Computed values

TiTa3 in C2/m; DFT (r2SCAN); K_0 174 GPa
YbNiC₂ in Amm2; DFT (PBEsol); K_0 146 GPa
Li₂CuH₃ in Immm; DFT (r2SCAN); K_0 46 GPa
Cu5HgSn2Te4Se4 in P2; DFT (r2SCAN); K_0 57 GPa
KNaTaWO₆ in R-3m; DFT (r2SCAN); K_0 219 GPa
Tc₆RuPt in P-6m2; DFT (r2SCAN); K_0 313 GPa
Zr₁₃Tc₂ in I4/m; DFT (r2SCAN); K_0 96 GPa
HgS in Pnma; r2SCAN+D4; K_0 24 GPa [measured: HgS (P3221): bulk modulus = 19.4 GPa (powder, high-pressure X-ray diffraction to 20 GPa)]
Hf₄B₂N₃ in P-3m1; DFT (r2SCAN); K_0 271 GPa
ZrCoSb in P6₃mc; DFT (r2SCAN); K_0 133 GPa [measured: ZrCoSb (F-43m): bulk modulus = 135 GPa]
KTlRe₂O₈ in P1; DFT (r2SCAN); K_0 21 GPa
ScHf₄Ir₃Pt₂Sn₂Bi₂Te in Imm2; DFT (r2SCAN); K_0 145 GPa
wurtz-stannite Ag₂CdGeS₄; DFT (r2SCAN); K_0 59 GPa
Ba₂Mn₃GaAs₄ in C222; DFT (r2SCAN); K_0 47 GPa
TlAl₂As₃ in Cmc2₁; r2SCAN+rVV10; K_0 67 GPa
TiNi₈Ga₃ in Pmma; DFT (r2SCAN); K_0 196 GPa
TbTa₄Fe₁₀Al₅ in I4/mmm; DFT (r2SCAN); K_0 127 GPa
Y3BiMgSe3 in Pm-3m; DFT (PBEsol); K_0 67 GPa
Fe₅O₆ in P-1; r2SCAN+U; K_0 135 GPa
Ta₇WGe₈As₈ in P4mm; DFT (r2SCAN); K_0 160 GPa
OsBe in P-6m2; DFT (r2SCAN); K_0 260 GPa
CaNd3Sc4Te8 in P63mc; DFT (r2SCAN); K_0 62 GPa
NaCl-type KI; r2SCAN+rVV10; K_0 14 GPa [measured: bulk modulus = 11.51 GPa (NaCl structure, ultrasonic)]
Ag₂Ti₂VO₆(PO₄) in Pna2₁; r2SCAN+rVV10; K_0 54 GPa